DFT results

crystal  space group  system  functional  V/N [Å^3/atom]  observed
Rh₂Sb  Pnma, orthorhombic  -  r2SCAN+rVV10  16  volume = 15.89 Å³/atom (diffraction)
SrCaYBiO₆  P2₁, monoclinic  -  DFT (r2SCAN)  14  -
ZnBeSi2N4  Pc  -  DFT (r2SCAN)  9  -
ilmenite-type CuVO₃  R3̄, rhombohedral  -  r2SCAN+rVV10  10  -
C14 HfAl2  P63/mmc  -  DFT (r2SCAN)  17  -
Sr4Bi3  I-43d  -  DFT (r2SCAN)  38  volume = 36.81 Å³/atom (diffraction)
CaNi₃ZnAl  P6̄m2, hexagonal  -  DFT (r2SCAN)  15  -
La₂Pd₃In₄  Pnma, orthorhombic  -  DFT (r2SCAN)  23  -
Er5Pd2Te  I4/mcm  -  DFT (r2SCAN)  25  -
Sc₅Se₆  C2/m, monoclinic  NM calculation  DFT (r2SCAN)  22  -
Cu₂Ga₂SeS₃  C2, monoclinic  -  DFT (r2SCAN)  19  -
Sr₃Ga₃N₅  C2/c, monoclinic  -  DFT (r2SCAN)  16  -
NaCd2InTe4  I-42m  -  r2SCAN+rVV10  36  -
Pd2InSe3  P-3m1  -  DFT (r2SCAN)  21  -
NiFe₂Se₄  C2/m, monoclinic  -  DFT (r2SCAN)  18  -
Ta₂V₃C₄  C2/m, monoclinic  -  DFT (r2SCAN)  11  -
Al₂Te₃  Cc, monoclinic  -  DFT (r2SCAN)  33  -
Rb2Mn2C12O12·2H2O  P21/c  -  DFT (r2SCAN)  11  -
Sm3SbO3  C2/m  -  DFT (r2SCAN)  20  volume = 19.74 Å³/atom (293 K, diffraction)
Ag₂AuInBi₂  Cmcm, orthorhombic  -  r2SCAN+rVV10  24  -
olivine-type CaYGaO₄  Pnma, orthorhombic  -  DFT (r2SCAN)  14  -
Cs₂K₄Zn₂O₅  P4₂/mnm, tetragonal  -  DFT (r2SCAN)  21  -
Nb₃N  Pnma, orthorhombic  -  DFT (LDA)  14  -
PbCu₁₆Cd₇Si₈Se₂₄S₈  Cm, monoclinic  -  r2SCANh  22  -
Ca₂GdO₃  P3̄m1, trigonal  -  r2SCAN+rVV10  14  -
PbSb₄Te₇  P3̄m1, trigonal  -  vdW-DF3-opt2  33  -
CaSc₂Cu₉  R3̄m, rhombohedral  -  DFT (r2SCAN)  15  -
Bi₃AsTe₆  R3m, rhombohedral  -  DFT (r2SCAN)  35  -
Rb2MoO4  C2/m  -  DFT (r2SCAN)  20  volume = 20.24 Å³/atom (diffraction)
Cu₁₆Cd₈Sn₇ReTe₁₆S₁₆  Fmm2, orthorhombic  -  r2SCAN+rVV10  25  -
HfGeTe₄  Cmc2₁, orthorhombic  -  HSE06+D3  27  volume = 29.03 Å³/atom (290 K, diffraction)
Cs₃Mn₂Br₇  I4/mmm, tetragonal  -  r2SCAN+rVV10  34  -